First-principles data

compound  space group  system  method  remark  result  lab value
Ag3Cu4  Cm  -  DFT-r2SCAN  -  density of states within about 0.2 eV of the Fermi level 0.251 states/eV per atom  -
Zr6CuTe2  P-62m  (10-10) surface, 19.7 Å film  r2SCAN+SOC  -  work function 3.60 eV  -
In2GaSb3  C2/m  Zn substituting for Ga, 1 in 4  DFT-PBEsol  -  density of states within about 0.4 eV of the Fermi level 0.393 states/eV per atom  -
Cu2O4Y  I41/a  -  DFT-r2SCAN  -  volume 10.9 Å³ per atom  -
Re2SSeTe2  P-1  -  DFT (LDA)  -  computed smallest direct gap 0.842 eV  -
F6InScSn  P3  -  r2SCAN+rVV10  doubtful  energy of formation -3.06 eV per atom  -
ordered ZnSn0.5Ge0.5As2  I-4  -  DFT-PBEsol  without LO-TO splitting  top optical phonon 255 cm⁻¹  -
RuZn2Zr3  P-3m1  (10-10)-oriented surface, thickness t = 8.0 Å  DFT-PBEsol  -  surface energy 1.82 J/m²  -
CLa4Se3  P2/c  (110)-oriented surface, thickness t = 10.7 Å  DFT-PBEsol  -  surface energy 0.84 J/m²  -
orthorhombic perovskite LaMnO3  -  -  r2SCAN+rVV10  -  largest spin moment on one atom 3.546 μB  ordered moment 3.7 μB (for Mn)
As4MoTa  Cm  -  DFT (LDA)  -  density of states within about 0.4 eV of the Fermi level 0.444 states/eV per atom  -
NiPdTaTe3  -  neutral missing tantalum atom in a sheet, 36 atoms per supercell  HSE03  -  work function 4.80 eV  -
Hf2GaAs3  P-4m2  -  DFT-r2SCAN  -  density of states within about 0.4 eV of the Fermi level 0.332 states/eV per atom  -
MgZr2In5  Pbam  Pb substituting for In (site 2 of 3), 1 in 20  TM  doubtful: it includes the strain energy of another functional's geometry  substitution energy 0.84 eV  -
SeSr3Te2  P-3m1  neutral selenium self-interstitial, 24-atom cell, μi = μi(pure element)  r2SCAN+rVV10  -  defect formation energy 1.29 eV  -
AlCdInO4  Imma  -  PBEsol+D3  -  computed band gap 1.50 eV  -
MgPb2S3  P-3m1  (10-10)-oriented surface, thickness t = 13.8 Å  DFT-HSE06  -  mean distance to the nearest neighbour 2.658 Å; distance between the film's outermost nuclei 12.99 Å; shortest distance between two atoms 2.511 Å  -
InRuZr6  R-3  (10-10)-oriented surface, thickness t = 11.7 Å  DFT-HSE06  -  computed band gap 0.00 eV  -
2H-BaNiO3  -  substitutional strontium on the barium site, 1 of 6 replaced  DD-PBE0  -  computed widest gap near the Fermi level 3.207 eV; computed gap between filled and empty levels 3.207 eV  -
Ni3C  P6322  Pd substituting for Ni, 1 in 18  DFT-PBEsol  -  substitution energy 0.48 eV  -
RbLiCdS2  C2/m  (010) surface, 4.2 Å film  HISS  -  computed smallest direct gap 3.752 eV  -
Mg2TiAu3  P4/mmm  (101) surface, 12.1 Å film  DFT-HSE06  doubtful: it includes the strain energy of another functional's geometry  surface energy 1.27 J/m²  -
CaCuScSe3  Cmcm  substitutional lead on the copper site, 1 of 6 replaced  DFT-r2SCAN  -  lattice constant a 3.936 Å; lattice constant b 13.31 Å; lattice constant c 10.27 Å; mean distance from the doped site to its 4 nearest neighbours 2.781 Å; change in volume per atom 3.969 %  -
CaSe3Sn2  C2/m  -  r2SCAN+rVV10  -  energy of formation -1.05 eV per atom  -
Mn3Fe3Ni4  P4/mmm  (110) surface, 3.5 Å film  DFT-r2SCAN  -  density of states within about 0.2 eV of the Fermi level 0.716 states/eV per atom; spin polarisation near the Fermi level -67.92 %; largest spin moment on one atom 3.941 μB  -
ordered Mg0.8Zn0.2In  P4/mmm  (101)-oriented surface, thickness t = 12.6 Å  HISS  -  work function 3.82 eV  -
LuO3Y  R3c  -  r2SCAN+D3(BJ)  doubtful  hole mass (harmonic mean over directions) 2.396 m_e  -
O6Sn5  P21/c  substitutional selenium on the oxygen site (site 2 of 3), 1 of 24 replaced  DFT (LDA)  doubtful: it includes the strain energy of another functional's geometry  substitution energy 3.65 eV  -
Ge7Nb10  P-31m  (11-20)-oriented surface, thickness t = 7.8 Å  DFT-r2SCAN  -  surface energy 2.18 J/m²  -
Al2N3Sc  Cm  -  B3LYP  -  computed widest gap near the Fermi level 5.207 eV; computed gap between filled and empty levels 5.207 eV  -
AuLuSi  P-6m2  (11-20)-oriented surface, thickness t = 4.3 Å  DFT-PBEsol  -  work function 4.28 eV  -
NiAs-type SV  P63/mmc  -  vdW-DF2  -  volume 14.7 Å³ per atom  volume 14.21 Å³/atom (diffraction)